First-principles data

MgY2SnO6 in P-6m2, on the lattice of MgSc2SnO6 by r²SCAN → computed smallest direct gap 1.257 eV
Mn3Co2PtNi2 in Fmm2 by PBEsol (remark: doubtful) → distance from platinum to the furthest atom in its first coordination sphere 2.565 Å
SrPt2PbGe in P4/nmm by PBEsol → average DOS within approximately ±0.2 eV of the Fermi level 0.517 states/eV per atom
TiW2Mo4Al in R-3m, R-3m order with 50% unlike pairs by EAM (force field) → bulk modulus K 204 GPa
Si2Te3 (silicon sesquitelluride) in P-31m by OFR2 → average DOS within approximately ±0.2 eV of the Fermi level 0.374 states/eV per atom
Sr3Pb3N2Bi2 in P-3m1, at 2 GPa by r²SCAN → a-axis lattice constant 7.049 Å, unit-cell parameter c 12.48 Å, theoretical density 8.228 g/cm³, mean nearest-neighbor separation 2.667 Å, shortest Sr–neighbor distance in the first coordination shell 2.501 Å, distance from strontium to the furthest atom in its first coordination sphere 2.558 Å
CdZn4SeTe4 in Cm, +3.6% shear strain between [0001] and [1-100] by HSE06@PBE → computed smallest direct gap 1.066 eV
NbMoSe4 in Amm2 by GAM → average DOS within approximately ±0.4 eV of the Fermi level 0.419 states/eV per atom
TiNbCo2Cu in Pmc21 by HSE06 → average DOS within approximately ±0.4 eV of the Fermi level 0.513 states/eV per atom
AgGe2Te3 in C2/c by PBEsol → atomic volume 24.5 A^3/atom
layered perovskite K2SrTa2O7, -3% uniaxial strain along [110] by r²SCAN → atomic volume 14.2 A^3/atom; vs measured: unstrained K2SrTa2O7 (I4/mmm): volume = 14.42 Å³/atom (diffraction)
CrCo3 in Pm-3m by PET-OMat-S (machine-learned potential) → atomic volume 10.7 A^3/atom
Be2SeS in P-4m2 by SevenNet-0 (machine-learned potential) → atomic volume 15.8 A^3/atom
V3AuN in P4/mmm, on the lattice of Mn3AuN by vdW-DF-C09 → average DOS within approximately ±0.4 eV of the Fermi level 0.939 states/eV per atom
Nb5WCo4 in P4/mmm, +1.5% uniaxial strain along [001] by optB86b-vdW → average DOS within approximately ±0.2 eV of the Fermi level 1.194 states/eV per atom
C2H7ClN4O4Te in P-1 by MACE-MPA-0+D3(BJ) (machine-learned potential) → bulk modulus K 20 GPa